{"formula": "KClF2", "sg": "R-3m", "xc": "LDA", "calculated direct band gap [eV]": 3.196}
{"formula": "K2ScInI4Br2", "sg": "P-1", "case": "at the lattice parameters of Rb2ScInI4Br2", "xc": "r²SCAN-L", "calculated direct band gap [eV]": 2.205}
{"formula": "MoN2", "sg": "P6_3/mmc", "case": "pressure: 5 GPa", "xc": "WC", "calculated direct band gap [eV]": 1.276}
{"formula": "Hf2TiGeC4", "sg": "P3m1", "case": "on the lattice of Hf2TiSiC4", "xc": "B3LYP", "calculated direct band gap [eV]": 2.442}
{"formula": "AlB4N5", "sg": "I-4m2", "case": "-2.25% equibiaxial strain in (001), other strain components zero", "xc": "M06-2X", "calculated direct band gap [eV]": 8.309}
{"formula": "GeSiC2", "sg": "P-4m2", "case": "+2.4% (001) biaxial strain", "xc": "WC", "calculated direct band gap [eV]": 1.715}
{"formula": "SrNbNO2", "sg": "P4mm", "case": "[100]–[001] shear strain: +3%", "xc": "optB88-vdW", "calculated direct band gap [eV]": 1.567, "experimental value": "unstrained SrNbNO2 (perovskite, I4/mcm): band gap 1.8 eV (powder, UV-vis diffuse reflectance spectroscopy)"}
{"formula": "MgGa2GeN4", "sg": "I-42m", "case": "-1.5% uniaxial strain along [001], other dimensions held", "xc": "RS-DDH", "calculated direct band gap [eV]": 3.826}
{"formula": "Ca2Al3GaTe8", "sg": "Pm", "xc": "DD-r²SCANH", "calculated direct band gap [eV]": 2.256}
{"formula": "β-HfMo2O8", "sg": "C2/c", "case": "-1% biaxial strain in the (001) plane", "xc": "DD-r²SCANH+SOC", "calculated direct band gap [eV]": 5.404}
{"formula": "MgGa2SnN4", "sg": "I-42m", "xc": "TASK", "calculated direct band gap [eV]": 2.265}
{"formula": "Bi2O3", "sg": "R3m", "xc": "HSE06+D3", "remark": "doubtful: two programs disagree under rev-vdW-DF2", "calculated direct band gap [eV]": 3.792, "experimental value": "Bi2O3 (β, tetragonal, P-421c): band gap 2.58 eV"}